When titanium(IV) oxide(B) (uniaxial strain ε = +1.5% along [010]) is calculated with Buckingham (force field), the mean atomic volume is 12.0 Å³/atom. Measurements on unstrained TiO2 (P42/mnm) find a volume of 10.41 Å³/atom (diffraction). When La3TiAl2O9 (space group P4/mmm) ((001)-plane biaxial strain: +3%, cell clamped out of plane) is calculated with DFT (PBE), the net magnetization is 0.04 Bohr magnetons per atom. We ran MACE-MPA-0 (machine-learned potential) on TiWAgCu2 (space group I4mm) and found that its heat of formation is 0.22 eV per atom. We ran DFT (PBEsol) on In2AlN3 (space group I-4m2) (fixed Ga2AlN3 cell) and found that its lowest Γ-point phonon frequency excluding acoustic modes (imaginary reported as negative) is 53.72 1/cm. When HfZrSi2O8 (space group Pm) is calculated with SCAN (remark: doubtful), the electron effective mass is 2.01 m_0. We ran MACE-MPA-0 (machine-learned potential) on Mn5CuSe6 (space group R-3) (remark: not the ground state) and found that its heat of formation is -0.37 eV per atom. We ran DFT (PBE) on La3Si2 (space group P4/mbm) (under biaxial strain of -1% in the (110) plane) and found that its lattice parameter along the a axis is 7.933 angstrom, its unit-cell parameter c is 4.396 angstrom, its ρ_calc is 5.678 g/cc, its mean nearest-neighbour (NN) spacing is 2.901 angstrom, its minimum first-shell distance around Si is 2.429 angstrom and its maximum first-shell bond length around silicon is 2.478 angstrom. Measurements on unstrained La3Si2 (P4/mbm) find a = 7.87, c = 4.5 Å and a density of 5.633 g/cm³ (X-ray). We ran rVV10 on TlSbSTe (space group Pmm2) and found that its electronic density of states near the Fermi level (within about 0.4 eV) is 0.457 states/eV per atom. When RuTi (space group Pm-3m) (fixed RuAl cell) is calculated with PET-OMat-S (machine-learned potential), the polycrystalline shear modulus in the Voigt-Reuss-Hill approximation is 134.7 GPa, the polycrystalline Young's modulus (Hill) is 348.8 GPa, the C11 is 516.3 GPa, the C12 is 167.6 GPa, the C44 is 113.2 GPa and the Poisson's ratio (Hill) is 0.295. When MgCu3O4 (space group P-43m) is calculated with DFT (PBE), the mean atomic volume is 11.9 Å³/atom. When a nanosheet of titanium disulphide is calculated with DFT (PBE), the VBM depth below vacuum is 5.83 eV. We ran MACE-MPA-0 (machine-learned potential) on LaLuO3 (space group P3m1) (+1.5% biaxial strain in the (0001) plane) and found that its mean atomic volume is 14.7 Å³/atom.